First-principles data

We ran PBE on Li8I7Cl (#225) (remark: doubtful: it includes the strain energy of another functional's geometry) and found that its formation energy is -1.39 eV per atom.

When Ni2Ga3 (#164) (+2% biaxial strain in the (0001) plane) is calculated with PET-OMAD-S (machine-learned potential), the strain energy is 8.400 meV/atom and the average in-plane stress (tensile positive) is 4.777 GPa.

When body-centered tetragonal indium metal (+2% uniaxial strain along [100]) is calculated with PBEsol, the electron-phonon mass enhancement parameter λ is 0.956 and the electronic mean free path at T = 300 K is 9.124 nm. In the lab, unstrained In (I4/mmm) shows an electron–phonon coupling constant of 0.81.

We ran PBEsol on Ti2Cd (#139) and found that its mass density is 6.542 g/cc, its mean NN distance is 2.799 Å, its unit-cell edge length a is 2.820 Å, its c lattice constant is 13.29 Å and its mean bond length between the Cd site and its 8 nearest neighbours is 2.950 Å. Measurements on it find a = 2.865, c = 13.42 Å (powder, X-ray diffraction).